Computed values

Q: What does r2SCAN+D3(BJ) give for tungstenite (tungsten disulfide) (space group #194) (-1% [1-100] uniaxial strain)?
A: The atomic volume is 17.9 Å^3/atom.
Experiment gives unstrained WS2 (P63/mmc) a volume of 17.68 Å³/atom (diffraction).

Task: estimate the r2SCAN+rVV10 result for alpha-tin selenide (+0.8% [100] uniaxial strain).
Answer: atomic volume 27.4 Å^3/atom
In the lab, unstrained SnSe (Fm-3m) shows a volume of 27.27 Å³/atom (diffraction).

Q: What does PBEsol give for TiAg2In4 (space group P4/mmm)?
A: The intrinsic resistivity at 300 K is 22.3 micro-ohm cm.

Q: What does PBEsol give for Pt4CrV (space group #47) (+3% [010] uniaxial strain)?
A: The lowest Γ-point phonon frequency excluding acoustic modes (imaginary reported as negative) is 67.96 cm^-1.